Calculations on cubic Cu1 Pd6 Pt1 (Fm-3m) with GAM yield a cell volume per atom of 15.6 A^3/atom.
Calculations on half-Heusler TiPdGe (-0.75% biaxial strain in the (110) plane) with vdW-DF-C09 yield a cell volume per atom of 17.0 A^3/atom. Measurements on unstrained TiPdGe (P-62m) find a volume of 15.52 Å³/atom (293 K, diffraction).
With PBEsol, we obtain for orthorhombic Ge1 Zr1 (Cmcm) (+1.5% biaxial strain in the (001) plane) a cell volume per atom of 18.6 A^3/atom.
Calculations on tetragonal ordered CdS0.5Se0.5 (I4_1/amd) (-0.75% biaxial strain in the (001) plane) with r2SCAN yield a cell volume per atom of 21.4 A^3/atom.
With HSEsol, we obtain for rhombohedral Cd5 S1 Se3 Te1 (R3m) (at 8 GPa) a cell volume per atom of 25.3 A^3/atom.
Calculations on triclinic In2 S2 Se2 Zn1 (P1) (at 2 GPa) with r2SCAN+SOC yield a cell volume per atom of 24.6 A^3/atom.
Calculations on tetragonal Cu1 Pt1 (P4/nmm) with optB88-vdW yield a cell volume per atom of 13.9 A^3/atom.
With r2SCAN, we obtain for MnP-type WP (Pnma) (+3% biaxial strain in the (001) plane) a cell volume per atom of 15.1 A^3/atom. Experiment gives unstrained WP (Pnma) a volume of 14.39 Å³/atom (diffraction).
With LDA, we obtain for Ba3CaTe4 (Cmmm) (-1% biaxial strain in the (001) plane) a cell volume per atom of 37.5 A^3/atom.
Calculations on rhombohedral As2 Sn1 Zn1 (R3m) with PET-OMat-S (machine-learned potential) yield a cell volume per atom of 26.4 A^3/atom. Experiment gives As2 Sn1 Zn1 (I-42d) a volume of 25.04 Å³/atom (diffraction).
With LDA, we obtain for tetragonal As1 Ca4 Cl1 S1 Se1 (I-4m2) (-0.5% uniaxial strain along [100]) a cell volume per atom of 23.6 A^3/atom.
With PBEsol, we obtain for tetragonal Rh1 Sn2 (I4/mcm) (+1% biaxial strain in the (001) plane) a cell volume per atom of 19.6 A^3/atom. As measured, unstrained Rh1 Sn2 (I4/mcm) has a volume of 19.37 Å³/atom (diffraction).